zinc diarsenide [No. 164] | DFT-r2SCAN | volume 19 Å3/atom [experimental value: ZnAs2 (P21/c): volume = 23.29 Å³/atom (diffraction)]
RbCdYBr5Cl [P1] | DFT-PBEsol | min. optical phonon freq. at Γ (imag. as negative) 29.30 1/cm | one-third of the trace of the high-frequency dielectric tensor 3.116 | directionally averaged long-wavelength refractive index 1.765
Ge7C [Amm2], +0.8% biaxial strain in the (001) plane | DFT-r2SCAN | a-axis lattice constant 3.865 Å | cell length b 7.727 Å | lattice constant c 10.80 Å | mass per unit volume 5.356 g/cm^3 | average nearest-neighbor distance ⟨dNN⟩ 2.246 Å | shortest C–X distance (X in the first shell) 2.088 Å
Ag2CdGeSe2Te2 [Fmm2], on the lattice of Ag2CdSiSe2Te2 | DFT-r2SCAN (remark: doubtful: so small a gap may close between the k-points) | theoretical band gap 0.0 eV
Mn4HgSeTe4 [No. 82], fixed Cd4HgSeTe4 cell | WC | maximum local spin moment 4.790 μ_B
SrVF6 [R-3m], +2% biaxial strain in the (11-20) plane | DFT-HSE06 (remark: doubtful: the cells may differ in a second way, such as a distortion that only some of them made, so their differences needn't come from the stated change; without LO-TO splitting) | highest phonon wavenumber at q = 0 (without LO–TO splitting) 643 1/cm
ordered Ge0.5Si0.5C [No. 160], +1% axial strain in the [0001] direction | DFT-r2SCAN | ⟨ε⊥⟩ -0.066 %
Zr2HfN [No. 194], fixed Zr2TiN cell | DFT-HSE06 | theoretical band gap 0.0 eV
BaSr4Ca [No. 123] | DFT-PBEsol | a-axis lattice constant 4.720 Å | lattice constant c 13.66 Å | mass per unit volume 2.880 g/cm^3 | average nearest-neighbor distance ⟨dNN⟩ 4.012 Å
BaMgCd [No. 187] | PET-OMAD-S (machine-learned potential) | c44 9.98 GPa | Voigt-Reuss-Hill Poisson ratio ν_VRH 0.304 | longitudinal wave velocity of the polycrystalline aggregate 2.640 km/s | transverse wave speed cT in a polycrystalline solid 1.401 km/s | θD from elastic constants 146.3 K
CoTlSi [No. 11] | DFT (LDA) | formation enthalpy 0.0 eV atom⁻¹
LuScTi4Co6 [No. 139], 7.5 GPa | DFT-r2SCAN (remark: without LO-TO splitting) | highest phonon wavenumber at q = 0 (without LO–TO splitting) 338 1/cm